Simulation summary

Within DFT-PBE, hexagonal Ti6GaSn in P-6m2, no. 187 is found to have a computed electronic band gap of 0.00 eV.
Within r2SCAN+D4, triclinic S2I6O7Cl4 in P1, no. 1 is found to have a computed electronic band gap of 1.91 eV.
Within DFT (r2SCAN), cubic HfOs3 in Pm-3m, no. 221 is found to have a computed electronic band gap of 0.00 eV.
Within DFT (r2SCAN), monoclinic SrSbAs2 in C2/m, no. 12 is found to have a computed electronic band gap of 0.00 eV.
tetragonal Hf5OsSb2 in I4/mcm, no. 140 was studied in DFT-PBE, where its computed electronic band gap equals 0.00 eV.
tetragonal Cs2CuAgC4 in I4/mmm, no. 139 was studied in DFT (r2SCAN), where its computed electronic band gap equals 2.15 eV.
Within hybrid DFT (HSE06), monoclinic SCl2 in P21, no. 4 is found to have a computed electronic band gap of 2.93 eV.
monoclinic BaTmFe4O7 in C2, no. 5 was studied in r2SCAN+U (remark: 4f levels left out), where its computed electronic band gap equals 1.22 eV.
monoclinic CsK2Zn3As3 in Cm, no. 8 was studied in HSEsol, where its computed electronic band gap equals 0.99 eV.
orthorhombic Hf2ON2 in Pnma, no. 62 was studied in hybrid DFT (HSE06), where its computed electronic band gap equals 0.88 eV.
Sr4CaGaSi2 in I4/mcm was studied in DFT (r2SCAN), where its computed electronic band gap equals 0.00 eV.
Within hybrid DFT (HSE06), orthorhombic Cs2P3 in Fmmm, no. 69 is found to have a computed electronic band gap of 1.37 eV.
Within hybrid DFT (HSE06), Na3VO4 in P63mc is found to have a computed electronic band gap of 5.70 eV.
orthorhombic TlOCl in Pmmn, no. 59 was studied in DD-RSH-CAM with spin-orbit coupling, where its computed electronic band gap equals 2.96 eV.
Within r2SCAN+U, monoclinic Bi2CoHfO6 in Pc, no. 7 is found to have a computed electronic band gap of 3.11 eV.
BaPb2F6 in P3 (no spin) was studied in PBE0, where its computed electronic band gap equals 5.88 eV.
Within r2SCANh, MgScBS4 in Pnma is found to have a computed electronic band gap of 2.02 eV.
orthorhombic Pb4S3Br2 in Cmcm, no. 63 was studied in r2SCAN+rVV10, where its computed electronic band gap equals 1.63 eV.
tetragonal Sr2CaWO6 in I4/m, no. 87 was studied in hybrid DFT (HSE06), where its computed electronic band gap equals 4.55 eV. Measurements on Sr2CaWO6 (P21/c) find an optical gap of 3.6 eV (at room temperature, from the onset of optical absorption).
orthorhombic PbMn2ThO6 in Pmc21, no. 26 was studied in PBE+U, where its computed electronic band gap equals 0.00 eV.
monoclinic Lu3O3(BO3) in C2/m, no. 12 was studied in hybrid DFT (HSE06), where its computed electronic band gap equals 6.01 eV.
rhombohedral AuIrS2 in R-3m, no. 166 was studied in hybrid DFT (HSE06), where its computed electronic band gap equals 2.07 eV.
TlVF6 in R-3m was studied in hybrid DFT (HSE06), where its computed electronic band gap equals 2.79 eV.
Within hybrid DFT (HSE06), ZrCuSiAs-type LaZnAsO in P4/nmm is found to have a computed electronic band gap of 1.29 eV. In the lab, LaZnAsO (P4/nmm) shows a band gap of 1.5 eV (tetragonal ZrCuSiAs-type, quoted from earlier work).